MnSnO4 [I41md]
functional: a study of an altermagnet's splitting in HSE06 (with r2SCAN+U's k-mesh correction)
remark: from a coarse k-mesh
average altermagnetic spin splitting (HSE06): 0.032 eV

Cs2KSbF6 [P4/nmm]
functional: r2SCAN+rVV10
mean atomic volume: 21.1 A^3/atom

AlOBr [Pmmn]
functional: HSE06 hybrid DFT
calculated minimum direct band gap: 5.69 eV

Co2O2(SO4)·3H2O [I41], treated as non-magnetic
functional: r2SCAN+rVV10
ρ: 3.41 g/cc
cohesive energy per atom: 4.13 eV per atom

neodymium orthovanadate [I41/amd]
functional: r2SCAN meta-GGA
mean atomic volume: 14.5 A^3/atom
experimental value: volume = 14.39 Å³/atom (diffraction)

CaAl2SbSe4 [P-3m1]
functional: r2SCAN+rVV10
mean atomic volume: 27.0 A^3/atom

gold(III) oxide chloride [R-3]
functional: r2SCAN meta-GGA
mean atomic volume: 19.4 A^3/atom
experimental value: volume = 18.98 Å³/atom (diffraction)

Mn2FeAsO6 [R3]
functional: PBE0
calculated minimum direct band gap: 3.35 eV
ρ: 5.31 g/cc

Ba3Ge4Se [P-43m]
functional: HSE06 hybrid DFT
calculated band-gap energy: 1.16 eV

CeScSi [I4/mmm]
functional: DFT (PBE)
bulk modulus B0: 62 GPa

caesium hexachlorogermanate [Fm-3m]
functional: r2SCAN+rVV10
ΔEf: -1.74 eV per atom
experimental value: formation enthalpy = -1451 kJ/mol, or -1.671 eV/atom (single crystal, 298 K)

CaCuBi [P63mc]
functional: r2SCAN meta-GGA
ρ: 6.99 g/cc
ΔE vs. competing phases: 51 meV/atom
cohesive energy per atom: 3.33 eV per atom
DOS(EF): 0.02 per eV per atom

Mg3Ni2Sb [Fd-3m]
functional: r2SCAN meta-GGA
mean atomic volume: 16.9 A^3/atom

Cr2BeB6 [P6/mmm]
functional: r2SCAN meta-GGA
total magnetic moment per atom: 0.42 Bohr magnetons per atom

anhydrous calcium sulfate [I-42m]
functional: r2SCAN meta-GGA
calculated band-gap energy: 6.65 eV

NaNbS2 [P63/mmc]
functional: r2SCAN+rVV10
ρ: 4.25 g/cc
ΔE vs. competing phases: 5 meV/atom
cohesive energy per atom: 4.96 eV per atom

ThNbO4F [C2/c]
functional: r2SCAN meta-GGA
mean atomic volume: 15.7 A^3/atom

FeGa3O6 [Cm]
functional: r2SCAN meta-GGA
mean atomic volume: 10.8 A^3/atom

sodium trifluorocuprate [Pnma]
functional: r2SCAN meta-GGA
mean atomic volume: 11.6 A^3/atom

Na2CrO3 [Cmc21]
functional: HSE06 hybrid DFT
calculated band-gap energy: 3.11 eV

Pb2CdO2Br2 [C2/m]
functional: r2SCAN+rVV10
mean atomic volume: 22.9 A^3/atom

KCu3O2(AsO4)2 [C2/m]
functional: r2SCAN meta-GGA
mean atomic volume: 13.2 A^3/atom

LiPd2Zn [Fm-3m], treated as non-magnetic
functional: r2SCAN meta-GGA
mean atomic volume: 13.4 A^3/atom

Ca2YI6 [P2/m]
functional: r2SCAN+rVV10
largest site-resolved magnetic moment: 0.43 μ_B
saturation magnetization: 0.00 T
E(lowest non-FM order) − E(FM): -11.7 meV per magnetic atom

Li2Gd2InSn [P-6m2]
functional: r2SCAN meta-GGA
largest site-resolved magnetic moment: 7.28 μ_B
saturation magnetization: 1.22 T
absolute DOS spin polarization at EF: 36 %
E(lowest non-FM order) − E(FM): 40 meV per magnetic atom

Y2OsIr3B4 [C2]
functional: DFT (PBE)
shear modulus μ: 44 GPa
tensile modulus: 124 GPa

BaSr2Ti2O7 [I4/mmm], no spin
functional: r2SCAN meta-GGA
calculated band-gap energy: 2.26 eV

DyRh2Si2 [I4/mmm]
functional: DFT (PBE)
mean atomic volume: 16.4 A^3/atom

defect chalcopyrite cadmium gallium telluride
functional: rev-vdW-DF2
total magnetic moment per atom: 0.00 Bohr magnetons per atom

YZr2CuGa2 [Cmcm], no spin
functional: r2SCAN meta-GGA
bulk modulus B0: 96 GPa

Na2Ag2F13 [P1]
functional: r2SCAN meta-GGA
mean atomic volume: 14.3 A^3/atom

Li3Ni2O5 [C2]
functional: r2SCAN+U
mean atomic volume: 8.1 A^3/atom